Simulation summary

[PBE] CaMn2Sb2 (calcium manganese antimonide) in P-3m1, #164, at 6 GPa: a-axis lattice constant = 4.282 Å, unit-cell parameter c = 7.216 Å, crystal density = 5.702 g/cm³, average distance from each atom to its closest neighbor = 2.679 Å [lab value: CaMn2Sb2 (P-3m1) at ambient pressure: a = 4.52, c = 7.456 Å (single crystal, 120 K, single-crystal XRD)]
[PBEsol] BAlN2 in P-4m2, #115, -1.5% biaxial strain in the (001) plane (remark: doubtful): electron effective mass m* = 0.42 m₀
[LDA] ordered Hf0.6Zr0.4N in I4/mmm, #139, +2.25% shear strain between [100] and [001]: calculated band gap Eg = 0.00 eV
[PET-MAD-S 1.6 (machine-learned potential)] PdSe2 (palladium selenide) in Pbca, #61 (remark: doubtful: it includes the strain energy of another functional's geometry): heat of formation = -0.28 eV/atom
[PBEsol] K2Si4O9 in P-1, #2, -0.8% uniaxial strain along [100]: a-axis lattice constant = 4.928 Å, unit-cell parameter b = 8.418 Å, unit-cell parameter c = 12.26 Å, crystal density = 2.322 g/cm³, average distance from each atom to its closest neighbor = 1.749 Å, shortest K nearest-neighbour distance = 2.652 Å [lab value: unstrained K2Si4O9 (phase not stated): density 2.335 g/cm³]
[PBE] Ho-Co-Hg-In compound Ho5Co2Hg2In2 in Pbam, #55: volume per atom = 22.8 Å^3/atom
[SevenNet-l3i5 (machine-learned potential)] ordered W0.75Mo0.25 in P2/m, #10, +1.5% uniaxial strain along [100]: energy relative to the unstrained structure = 2.453 meV/atom, uniaxial stress (+ tensile, − compressive) = 3.228 GPa
[r2SCAN] Co-Ni-Cu-Al compound CoNiCuAl in I-4m2, #119: total magnetic moment per atom = 0.45 Bohr magnetons per atom
[PBE] ZrTi2Nb2N5 (zirconium titanium niobium nitride) in R3m, #160: electronic density of states near the Fermi level (within about 0.2 eV) = 0.397 states/eV per atom
[PBE] Nb4CN3 in Pmm2, #25, +2.25% shear strain between [100] and [001]: average distance from each atom to its closest neighbor = 2.196 Å, shortest C nearest-neighbour distance = 2.181 Å, distance from C to its farthest first-shell neighbor = 2.234 Å
[rev-vdW-DF2] Mo4S3Te5 in Cm, -2.25% uniaxial strain along [100]: calculated band gap Eg = 0.15 eV
[PBEsol] Mg2Zn5O7 (magnesium zinc oxide) in R3m, #160, +0.5% biaxial strain in the (10-10) plane: calculated band gap Eg = 0.91 eV
[PBEsol] BaSrZr2O6 (barium strontium zirconium oxide) in Amm2, #38: volume per atom = 14.2 Å^3/atom
[PBEsol] Li6NAs in P-6m2, #187: crystal density = 2.215 g/cm³, average distance from each atom to its closest neighbor = 2.195 Å, a-axis lattice constant = 4.014 Å, unit-cell parameter c = 7.015 Å, As-site bond length averaged over the 5 nearest neighbours = 2.361 Å
[WC] ScAg2Al in Fm-3m: heat of formation = -0.39 eV/atom
[PBEsol] Si2N2O in Cmc21, #36: calculated min. direct gap = 4.936 eV